HSE gives AgZn$_2$InPo$_4$ [I-42m] a volume of 34.6 Å³/atom. r²SCAN gives Gd$_2$OsAg [Fm-3m] a volume of 21.8 Å³/atom. r2SCAN+rVV10 predicts that Y$_4$GeTe$_3$ [Cmmm] has a volume of 28.2 Å³/atom. r²SCAN predicts that Ti$_2$WRe [Fm-3m] has a volume of 15.4 Å³/atom. r2SCAN+rVV10 gives Zn3BeO4 [I-42m] a volume of 10.3 Å³/atom. HSE predicts that Lu3AlO6 [R-3] has a volume of 12.4 Å³/atom. In experiments on TiGe2 (Fddd), the volume is 15.97 Å³/atom (diffraction). r²SCAN gives C54 TiGe$_2$ [Fddd] a volume of 15.8 Å³/atom. r²SCAN predicts that Ag$_3$Au$_3$In [P6$_3$/m] has a volume of 17.9 Å³/atom.